When A-type Pr2O3 (single point on the r2SCAN geometry) is calculated with an optimally tuned hybrid (remark: 4f levels left out), the calculated band-gap energy is 5.72 eV. As measured, it has a band gap of 3.9 eV (single crystal, optical absorption edge).

When Cd2SiO4 [Fddd] is calculated with PBE+D3, the a is 6.046 Å, the lattice constant b is 9.871 Å and the c-axis length is 11.911 Å. Experimentally, it has a = 6.011 Å (single crystal, single-crystal X-ray diffraction, on the paper's own axes).

We ran HSE06 hybrid DFT on Zr2Co [I4/mcm] and found that its formation energy per atom is -0.14 eV atom⁻¹. Measurements on it find a formation enthalpy of -79.19 kJ/mol (298 K, direct synthesis calorimetry).

We ran r2SCAN+rVV10 on alpha-Co [P63/mmc] and found that its energy of cohesion is 4.97 eV atom⁻¹. Measurements on Co (P63/mmc) find a cohesive energy of 4.4 eV per atom (298 K).